Computed values

| crystal | symmetry | system | measured | method | remark | result |
|---|---|---|---|---|---|---|
| triclinic Sr₃Ga₄O₉ | P-1 | - | - | an optimally tuned hybrid with spin-orbit coupling | - | calculated energy band gap 5.89 eV |
| Na3YSi2O7 | P63 | - | - | r2SCAN | - | E_form -2.90 eV per atom |
| triclinic WCu₃Si₈P₁₂ | P1 | - | - | r2SCAN | - | net magnetic moment μ 0.00 μB per atom |
| Magnéli phase V₅O₉ | - | - | formation enthalpy = -3380.4 kJ/mol (298 K) | r2SCAN | - | E_form -2.67 eV per atom |
| orthorhombic TaSbO₄ | Pnna | - | - | r2SCAN | - | self-trapped electron level depth 0.56 eV; electron self-trapping energy 0.18 eV |
| Mg7NiO8 | P4/mmm | - | - | r2SCAN | - | cell volume per atom 9.3 Å³/atom |
| orthorhombic YMgRhIn₃(001) | Pmma | - | - | r2SCAN | on the Rh side of (001), C next to In and Y, H to Rh | dissociative chemisorption energy of CH₄ with fragments on neighbouring sites at the r²SCAN level 0.67 eV |
| monoclinic TiSi₂O₆ | C2/c | - | - | r2SCAN | - | modulus of rigidity (G) 72 GPa; modulus of elasticity 177 GPa |
| rhombohedral LuZnGaO₄ | R3m | - | - | r2SCAN | - | net magnetic moment μ 0.00 μB per atom |
| β-BiFeO₃ | - | - | BiFeO3 (R3c): volume = 12.48 Å³/atom (diffraction) | HSE06 | - | cell volume per atom 11.9 Å³/atom |
| tetragonal Co₅SiB₂(111) | I4/mcm | - | - | r2SCAN | - | surface energy γ 2.53 J m-2 |
| rhombohedral Ba₂Hf₇O₁₆ | R-3 | ion: O, by: vacancy, directions: 1 | - | a learned potential (on structures that it relaxed and DFT didn't) | - | Em(V_O) along the lowest-barrier path (MLIP) 2.06 eV |
| Bi4Cu4W7O29(SeO3) | P1 | - | - | HSE06 | the magnetic order is undecided | maximum on-site magnetic moment 0.74 μB; μ0M 0.04 T; energy change from FM to the most stable non-FM ordering 0.0 meV per magnetic atom |
| tetragonal Ca₂MnF₆ | I4/mmm | - | - | r2SCAN+U+rVV10 | - | maximum on-site magnetic moment 4.43 μB; μ0M 0.00 T; energy change from FM to the most stable non-FM ordering -5 meV per magnetic atom |
| tetragonal Ba₃InN | P4/mbm | - | - | r2SCAN | - | cell volume per atom 35.1 Å³/atom |
| orthorhombic Cd₃Zn₂Se₄S | Imm2 | - | - | DD-r2SCANH with spin-orbit coupling | - | calculated energy band gap 2.18 eV |
| ZnAl10O16 | R3m | - | - | r2SCAN | - | E_form -3.17 eV per atom |
| orthorhombic Ca₃V₂O₇ | Cmc2₁ | - | - | r2SCAN | the magnetic order is undecided | net magnetic moment μ 0.17 μB per atom |
| rhombohedral CsSbO₃ | R-3 | - | - | r2SCAN+rVV10 | - | E_form -1.76 eV per atom |
| cubic PbTiO3 | Pm-3m | (100) surface | PbTiO3 (P4mm): ionisation energy = 6.9 eV (valence band maximum relative to vacuum) | r2SCAN+rVV10 | the crystal distorts in a learned potential | semi-local DFT electron affinity (EA) 3.59 eV; semilocal ionisation potential IP = E_vac − EV 5.49 eV |
| La2Ni9Sb | Cmmm | - | - | r2SCAN | - | bulk modulus B 141 GPa |
| hexagonal BaTaS₃(11-20) | P6₃/mmc | - | - | PBEsol | - | surface energy γ 0.32 J m-2 |
| V3Cr4 | R3m | - | - | r2SCAN | - | bulk modulus B 129 GPa |
| KEr2CuSe4 | Cmcm | (131) surface | - | r2SCAN | - | surface energy γ 0.55 J m-2 |
| rhombohedral InF₃ | R-3c | - | volume = 15.19 Å³/atom (diffraction) | r2SCAN | - | cell volume per atom 14.8 Å³/atom |
| orthorhombic BaCuScSe₃(011) | Cmcm | - | - | r2SCAN+rVV10 | - | surface energy γ 0.64 J m-2 |
| cubic Ge₇CF₃₂ | I-43m | - | - | r2SCAN | - | cell volume per atom 15.8 Å³/atom |
| SrCo4O8 | R-3m | - | - | r2SCAN | - | cell volume per atom 12.2 Å³/atom |
| monoclinic AgHg₂InSe₄ | Cm | - | - | the study of doping limits (r2SCAN+rVV10, against HSE06's band edges) | - | CBM energy minus n-type Fermi-level pinning energy -0.44 eV; p-type Fermi level limit above Ev 0.28 eV |
| cubic Y₈NbPd₇Bi₈ | F-43m | - | - | HSE06 | - | calculated energy band gap 0.00 eV |
| tetragonal ErMn₂Si₂ | I4/mmm | - | ordered moment = 8.9 μB (for Er) | r2SCAN | 4f moments left out | maximum on-site magnetic moment 2.36 μB; μ0M 0.00 T; unsigned degree of spin polarisation at EF 0.00 %; energy change from FM to the most stable non-FM ordering -30 meV per magnetic atom |
| monoclinic AgZnB₄C₁₆N₁₆(112) | C2/m | - | - | r2SCAN+rVV10 | - | surface energy γ 0.22 J m-2 |